Calculated properties

Formula, Space group, experimental value, Functional, Remark, Calculated E_gap [eV]
strontium magnesium fluoride (SrMgF4), "Cmc21, #36", -, hybrid DFT (HSE06), -, 9.12
YHSe, "P-6m2, #187", -, hybrid DFT (HSE06), -, 2.31
Ni3Pd2, R-3m, -, DFT (r2SCAN), -, 0.00
MgAgSb, I-4c2, band gap 0.16 eV (estimate from experiment), hybrid DFT (HSE06), -, 0.30
AlSbTe, Pnma, -, hybrid DFT (HSE06), -, 1.40
Ag8Cu8Zn7HfSn8Se32, "P1, #1", -, hybrid DFT (HSE06), -, 0.17
strontium orthoborate (Sr3(BO3)2), "R-3c, #167", -, hybrid DFT (HSE06), -, 6.40
MgAl2Se4, R-3m, -, hybrid DFT (HSE06), -, 2.00
ThRh2In2, "Cmc21, #36", -, DFT (r2SCAN), -, 0.00
Bi8In3AlNb4O28, "P2/m, #10", -, hybrid DFT (HSE06), -, 3.02
TlTbSe2, "R-3m, #166", -, hybrid DFT (HSE06), 4f levels left out, 1.74
Sb4Se3S3, "Pmc21, #26", "Sb4Se3S3 (alloy, Pnma): band gap 1.33 eV (nanostructure, optical absorption)", G0W0 with spin-orbit coupling, -, 1.47